Computed values

Q: What does BEEF-vdW give for cubic PdPt₃ (space group Pm3̄m, cubic) (remark: without LO-TO splitting)?
A: The highest phonon wavenumber at q = 0 (without LO–TO splitting) is 190 cm-1.

Q: What does PBEsol give for rhombohedral CdMg₃Se₄ (space group R3̄m, rhombohedral) (remark: without LO-TO splitting)?
A: The highest phonon wavenumber at q = 0 (without LO–TO splitting) is 318 cm-1.

Q: What does PBEsol+DMFT give for C11b AlCr₂ (-2% uniaxial strain along [100])?
A: The maximum long-time d-shell magnetic moment in the paramagnetic phase is 0.266 Bohr magnetons, the maximum equal-time d-shell moment is 1.940 Bohr magnetons and the mass enhancement factor is 1.315.

Task: estimate the vdW-DF3-opt2 result for trigonal N₄Nb₂TiZr (space group P3m1, trigonal).
Answer: DOS within ~0.2 eV of EF 0.371 states/eV per atom

Task: estimate the r2SCAN+D3(BJ) result for tetragonal Cu₄La₃LuO₄ (space group I4mm, tetragonal).
Answer: DOS within ~0.4 eV of EF 0.199 states/eV per atom

Task: estimate the LDA result for orthorhombic Al₂In₂P₃Sb (space group Amm2, orthorhombic).
Answer: formation energy per atom -0.29 eV per atom

Q: What does vdW-DF-cx give for monoclinic SeTeW (space group C2/m, monoclinic) (-3% biaxial strain in the (100) plane, other dimensions held)?
A: The DOS within ~0.2 eV of EF is 0.274 states/eV per atom, the strain energy per atom is 29.41 meV per atom and the ⟨σ∥⟩ (tension positive) is -7.173 GPa.

Task: estimate the r2SCAN+D3(BJ)-ATM result for AlGaP2Te6Se2 (space group P1).
Answer: volume 31.0 Å³ per atom

Q: What does HSEsol give for trigonal InSbSn (space group P3m1, trigonal)?
A: The c13 is 32.97 GPa, the c33 is 64.50 GPa, the c44 is 33.79 GPa, the Poisson's ratio (Voigt–Reuss–Hill average) is 0.247, the longitudinal wave velocity of the polycrystalline aggregate is 3.377 km s⁻¹ and the polycrystalline shear wave velocity is 1.957 km s⁻¹.

Task: estimate the HSE06 result for tetragonal LuO₈Si₂Ta (space group I4̄, tetragonal) (on the lattice of LaSi2TaO8).
Answer: calculated smallest direct gap 5.021 eV

Q: What does PBEsol+DMFT give for A15 IrV₃ (space group Pm3̄n, cubic) (+3% uniaxial strain along [001])?
A: The maximum long-time d-shell magnetic moment in the paramagnetic phase is 0.172 Bohr magnetons, the maximum equal-time d-shell moment is 1.867 Bohr magnetons and the mass enhancement factor is 1.239.

Task: estimate the PBEsol result for monoclinic As₂BaO₈Zr (space group C2/m, monoclinic).
Answer: softest optical mode frequency at q = 0 (negative if unstable) -26.31 cm-1

Task: estimate the EAM (force field) result for trigonal Al₃Fe₂Pd (space group P3̄m1, trigonal).
Answer: volume 14.1 Å³ per atom

Q: What does PET-MAD-S 1.6 (machine-learned potential) give for Na2ZrF6 (space group P-62m)?
A: The volume is 11.1 Å³ per atom.
In experiments on Na2ZrF6 (P21/c), the volume is 13.34 Å³/atom (diffraction).

Task: estimate the r2SCAN result for hexagonal Ga₂PTi₃Zr₃ (space group P6̄2m, hexagonal).
Answer: volume 17.8 Å³ per atom

Q: What does HISS+SOC give for monoclinic Ca₄CdSe₆Sr (space group C2/m, monoclinic)?
A: The volume is 26.4 Å³ per atom.

Task: estimate the PBEsol result for tetragonal CoPt₇ (space group I4/mmm, tetragonal).
Answer: volume 14.6 Å³ per atom

Task: estimate the MACE-MPA-0 (machine-learned potential) result for L10 CoPt (space group P4/mmm) (-2.4% uniaxial strain along [110]).
Answer: softest optical mode frequency at q = 0 (negative if unstable) 136.6 cm-1

Q: What does r2SCAN give for rhombohedral S₃SeSn₂ (space group R3̄m, rhombohedral) (+2.4% biaxial strain in the (0001) plane) (remark: doubtful)?
A: The average high-frequency dielectric constant is 6.812 and the long-wavelength index of refraction (isotropic average) is 2.610.

Q: What does LDA give for NbPd2 (space group Cmcm) (remark: doubtful: it includes the strain energy of another functional's geometry)?
A: The formation energy per atom is -0.42 eV per atom.

Q: What does HSE06 give for orthorhombic NiGe (space group Pnma) (-3% biaxial strain in the (001) plane, other dimensions held)?
A: The softest optical mode frequency at q = 0 (negative if unstable) is 115.5 cm-1.

Task: estimate the PBEsol result for hexagonal Pt₂TeY₂ (space group P6̄m2, hexagonal).
Answer: formation energy per atom -1.09 eV per atom

Q: What does MACE-MPA-0 (machine-learned potential) give for Zr2PdIrCu2In2 (space group P-4m2)?
A: The formation energy per atom is -0.44 eV per atom.

Q: What does PBEsol give for cubic AlF₆Y (space group Fm3̄m, cubic)?
A: The volume is 15.7 Å³ per atom.

Q: What does PET-OMat-S (machine-learned potential) give for tetragonal Hf₂Pb (space group I4/mcm, tetragonal) (remark: without LO-TO splitting)?
A: The highest phonon wavenumber at q = 0 (without LO–TO splitting) is 198 cm-1.

Task: estimate the HSE06+D3(BJ) result for rhombohedral Ga₂In₂S₃Se (space group R3m, rhombohedral) (+2% biaxial strain in the (0001) plane, other dimensions held) (remark: without LO-TO splitting).
Answer: highest phonon wavenumber at q = 0 (without LO–TO splitting) 322 cm-1

Task: estimate the PET-MAD-S 1.6 (machine-learned potential) result for monoclinic CuGaMgSe₃ (space group Cm, monoclinic).
Answer: softest optical mode frequency at q = 0 (negative if unstable) 57.91 cm-1

Q: What does PBEsol give for η-AuSn₄ (space group Ccce, orthorhombic) (+0.8% uniaxial strain along [100])?
A: The softest optical mode frequency at q = 0 (negative if unstable) is 30.47 cm-1.

Q: What does HSE06 give for Be3ZnS3Se (space group P3m1)?
A: The formation energy per atom is -1.03 eV per atom.

Task: estimate the evGW@r2SCAN result for rock-salt MgSe (space group Fm-3m) (+1.8% shear strain between [110] and [001]).
Answer: calculated smallest direct gap 4.406 eV
Experimentally, unstrained MgSe (zinc blende, F-43m) has a band gap of 4.05 eV (300 K).

Q: What does PBEsol give for NaCd2GaSe4 (space group I-4)?
A: The bulk modulus is 44 GPa.

Task: estimate the PBEsol result for rhombohedral SeSiY₂ (space group R3̄m, rhombohedral) (remark: without LO-TO splitting).
Answer: highest phonon wavenumber at q = 0 (without LO–TO splitting) 313 cm-1